Computed values

CaSnO3 (R-3), (11-20) surface, 5.5 Å film by DFT-r2SCAN -> calculated electronic band gap 2.8 eV [measured: bulk CaSnO3 (R-3): band gap = 4.4 eV (powder, optical absorption)]
Al2 As1 Ga2 N3 (P1), neutral Al-on-As antisite defect (next to 1 Al and 3 Ga), relative to the pure elements, supercell of 32 atoms by DFT-PBEsol -> defect formation enthalpy ΔHf 2.2 eV
Co1 Pt2 (I41/amd), (110) face, 5.4 Å thin film by DFT-PBEsol -> average nearest-neighbour interatomic distance 2.502 Å, separation of the film's two opposite outermost atomic planes 3.747 Å, shortest nearest-neighbor distance 2.469 Å
Ag1 Co1 Cu4 (P4mm), (110) face, 5.5 Å thin film by DFT-r2SCAN (remark: doubtful) -> spin polarization around the Fermi energy -8.94 %
C2 Ge5 Si1 (Pm) by WC -> DOS near EF (about ±0.4 eV) 0.153 states/eV per atom
Mg4 Se3 Sn1 Te2 (Cm) by DFT-r2SCAN -> volume per atom 24 A^3/atom
Au8CuGe2 (C2/m), neutral Cu interstitial, 33-atom cell, from the pure elements by r²SCAN+SOC (remark: doubtful: it includes the strain energy of another functional's geometry) -> defect formation enthalpy ΔHf 0.4 eV
C2 Mg1 (P42/mnm), (110) face, 13.9 Å thin film by HISS -> calculated electronic band gap 4.2 eV